DFT results

1. cinnabar mercury telluride, +2% isotropic strain within the (0001) plane: PBE+D3(BJ)-ATM+SOC (remark: without LO-TO splitting) highest optical phonon frequency at Γ 167 1/cm; vs experiment: HgTe (zinc blende, F-43m): highest zone-centre phonon 116 cm⁻¹ (film, 1.5 K, resonant Raman scattering)
2. Bi1 F2 Fe1 O2 (C2/c, #15): DFT-r2SCAN highest spin magnetic moment among all atomic sites 4.180 Bohr magnetons
3. rock-salt zirconium carbide: DFT-PBE atomic volume 13.0 Å³ per atom; vs experiment: volume 12.98 Å³/atom (298 K, diffraction)
4. HfPtS4 (P2/m), +2% biaxial strain in the (100) plane, other dimensions held: optB88-vdW theoretical energy gap 0.66 eV
5. cubic perovskite CaNbO3 (Pm-3m, #221), lattice parameters set to SrNbO3 values: DFT-PBE average nearest-neighbour interatomic distance 2.200 Å, mean distance between the calcium site and the 12 closest atoms 2.873 Å
6. L12 SnPt3 (Pm-3m): DFT-PBEsol mass density 18.18 g cm⁻³, average nearest-neighbour interatomic distance 2.833 Å, length of lattice vector a 4.006 Å, mean distance between the tin site and the 12 closest atoms 2.833 Å; vs experiment: a = 4.01 Å (L1_2, 298 K)
7. tetragonal BaTiO3 (P4mm), at 8 GPa: PET-OMAD-S (machine-learned potential) lowest zone-center optical phonon frequency (negative if imaginary) -42.53 1/cm
8. Al2 In1 N6 Sc3 (Cm, #8), +1.5% (001) biaxial strain, out-of-plane dimension fixed: HSEsol theoretical min. direct gap 2.276 eV